DFT results

TeAsI in P21/m, monoclinic, two-dimensional (2D) nanosheet, 4 layers; HISS+SOC; calculated bandgap energy 1.40 eV
MgCuP in P4/nmm, tetragonal, (001) slab, 18.3 Å film; LAK; calculated bandgap energy 0.66 eV
LaGa2Ge2 in P-3m1, (11-20) surface, 6.6 Å film; DFT-HSE06; calculated bandgap energy 0.00 eV
CdSn3Se4 in R-3m, rhombohedral; HISS; calculated bandgap energy 0.26 eV
beta-quartz GeO2; DFT-HSE06; calculated bandgap energy 5.19 eV; vs experimental value: GeO2 (rutile, P42/mnm): band gap 4.68 eV (10 K, optical absorption)
ordered Ba0.5Ca0.5Te2 in P4/nbm, tetragonal; DFT-HSE06; calculated bandgap energy 0.88 eV
ordered Cs0.5Rb0.5NaCuP in Pm, monoclinic; GW (G0W0@HSE06); calculated bandgap energy 1.63 eV
ordered In0.5Al0.5P0.25Sb0.25As0.5 in Cmm2, orthorhombic; GW (G0W0@r²SCAN); calculated bandgap energy 1.16 eV
ZrTiSn in I4/mmm, tetragonal, (001) slab, 7.8 Å film; DFT (LDA); calculated bandgap energy 0.00 eV
AuSnSbTe3 in P21/m, monoclinic; WC; calculated bandgap energy 0.33 eV
Ge4Zn2O4BrCl3 in P1; DFT-HSE06; calculated bandgap energy 3.40 eV
Ni2MnGa in I4/mmm, tetragonal, (100) slab, 7.5 Å film; WC; calculated bandgap energy 0.00 eV; vs experimental value: bulk Ni2MnGa (phase not stated): band gap 0 eV (metallic, no gap)
ScRhCu2 in I4/mmm, (100) surface, 3.7 Å film; DFT-HSE06; calculated bandgap energy 0.00 eV
MoIr6Ga in P4/mmm, tetragonal; vdW-DF-cx; calculated bandgap energy 0.00 eV
Ga2BAs2Sb in Imm2, orthorhombic; DFT-HSE06; calculated bandgap energy 1.28 eV
PtCu3 in Pm-3m, (111) surface, 8.5 Å film; DFT-r2SCAN; calculated bandgap energy 0.00 eV; vs experimental value: bulk PtCu3 (ordered L1_2, Pm-3m): band gap 0 eV (metallic, no gap)
MoRu2Al, thin (110)-oriented layer, about 8 Å thick, with Co for the outermost Ru; DFT-PBEsol; calculated bandgap energy 0.00 eV
Sn2ZnO3 in Pmn21, orthorhombic, two-dimensional (2D) nanosheet, 2 layers; HSE12; calculated bandgap energy 2.74 eV
YNiAl3 in Pnma, (001) surface, 21.1 Å film; HSEsol; calculated bandgap energy 0.00 eV
Hf3V3Ag4 in Amm2, orthorhombic; DFT-HSE06; calculated bandgap energy 0.00 eV
ordered Hf0.5Zr0.5S0.5Se1.5 in Cm, monoclinic, two-dimensional (2D) nanosheet, 2 layers; HSE06@PBE; calculated bandgap energy 1.34 eV
BaCoNiP2, thin (100)-oriented layer, about 8 Å thick; DFT-HSE06; calculated bandgap energy 0.00 eV
TiNi2Si3 in I4/mmm, (101) surface, 3.7 Å film; optPBE-vdW; calculated bandgap energy 0.00 eV
LaSc5Zn4 in P4/mmm, tetragonal, (101) slab, 6.5 Å film; vdW-DF3-opt2; calculated bandgap energy 0.00 eV